- Co<sub>3</sub>Mo (No. 187): GGA-PBEsol volume 11.7 Å³/atom [measured: Co3Mo (P63/mmc): volume = 11.69 Å³/atom (diffraction)]
- C<sub>18</sub>H<sub>8</sub>N<sub>4</sub>S<sub>2</sub> (No. 12), at 1 GPa: r2SCAN+D3(BJ) density 1.800 g/cm³, mean distance to the nearest neighbour 1.243 Å, mean distance from the S site to its first shell of neighbours 1.662 Å